{"formula": "Zr4CoAu", "sg": "I422", "xc": "MACE-MPA-0 (machine-learned potential)", "atomic volume [Å3/atom]": 20.0}
{"formula": "Ag3CrO4Cl", "sg": "P4/nmm, no. 129", "xc": "PBEsol+U", "atomic volume [Å3/atom]": 15.5, "expt.": "volume = 16.10 Å³/atom (293 K, diffraction)"}
{"formula": "3R-MoSSe", "sg": "R3m", "xc": "PET-MAD-S 1.6+D3(BJ) (machine-learned potential)", "atomic volume [Å3/atom]": 19.2}
{"formula": "Si2CGe", "sg": "Pmc21, no. 26", "xc": "PET-MAD-S 1.6 (machine-learned potential)", "atomic volume [Å3/atom]": 14.8}